Simulation summary

monoclinic Sc3S4 (C2/m), (010)-plane biaxial strain: -2.25%, cell clamped out of plane by AM05 -> electronic density of states near the Fermi level (within about 0.2 eV) 0.282 states/eV per atom
tetragonal TaMnNi2 (P4/mmm) by DFT-LDA -> electronic density of states near the Fermi level (within about 0.2 eV) 0.612 states/eV per atom, average electron speed at the Fermi level 3.326 10⁵ m/s, spin polarization ratio near the Fermi energy -46.00 %, maximum atom-resolved spin moment 1.685 μ_B
Ta7Cr (I4/mmm), on the lattice of V7Cr by HSE06 hybrid DFT -> electronic density of states near the Fermi level (within about 0.2 eV) 0.725 states/eV per atom
HfTi2Te6 (P-31m), -2.4% biaxial strain in the (0001) plane by rev-vdW-DF2 (remark: doubtful: the average over energy may be far from the value at the Fermi level itself, and can even change the other way) -> electronic density of states near the Fermi level (within about 0.2 eV) 0.504 states/eV per atom
orthorhombic LaPd (Pnma) by WC -> electronic density of states near the Fermi level (within about 0.2 eV) 0.717 states/eV per atom
B1 ZrN by DFT (PBEsol) -> electronic density of states near the Fermi level (within about 0.2 eV) 0.325 states/eV per atom, average electron speed at the Fermi level 10.38 10⁵ m/s, Voigt–Reuss–Hill shear modulus 161.9 GPa, Young's modulus E in the Hill approximation 404.9 GPa, elastic tensor component C11 589.5 GPa, elastic tensor component C12 110.1 GPa; vs experiment: shear modulus = 157 GPa (cubic rocksalt), Young's modulus = 510 GPa (fcc), C11 = 471 GPa (295 K, neutron scattering), C12 = 88 GPa (295 K, neutron scattering)
hexagonal Mn6BSi2 (P-62m), magnetic ordering: ferromagnetic by SCAN -> electronic density of states near the Fermi level (within about 0.2 eV) 0.460 states/eV per atom, spin polarization ratio near the Fermi energy -6.77 %, maximum atom-resolved spin moment 3.077 μ_B
Ta4W5 (I4/mmm) by optPBE-vdW -> electronic density of states near the Fermi level (within about 0.2 eV) 0.607 states/eV per atom
rhombohedral TaS2 (R-3m), strained +0.75% in shear between [11-20] and [0001] by MN12-L -> electronic density of states near the Fermi level (within about 0.2 eV) 0.495 states/eV per atom, average electron speed at the Fermi level 5.357 10⁵ m/s
orthorhombic Ta3Au (Cmmm), P = 8 GPa by HSE06 hybrid DFT -> electronic density of states near the Fermi level (within about 0.2 eV) 0.580 states/eV per atom, average electron speed at the Fermi level 5.049 10⁵ m/s, Voigt–Reuss–Hill shear modulus 64.43 GPa, Young's modulus E in the Hill approximation 177.1 GPa, Poisson's ratio ν_H in the Hill approximation 0.375, longitudinal acoustic velocity (polycrystalline average) 4.226 km/s
orthorhombic AuIn (Pnma) by DFT (PBEsol) -> electronic density of states near the Fermi level (within about 0.2 eV) 0.278 states/eV per atom
tetragonal Pt3PdNi4 (P4mm) by r2SCAN meta-GGA -> electronic density of states near the Fermi level (within about 0.2 eV) 0.988 states/eV per atom, spin polarization ratio near the Fermi energy -63.84 %, maximum atom-resolved spin moment 1.018 μ_B, atomic orbital magnetic moment (most magnetic element) 0.045 μ_B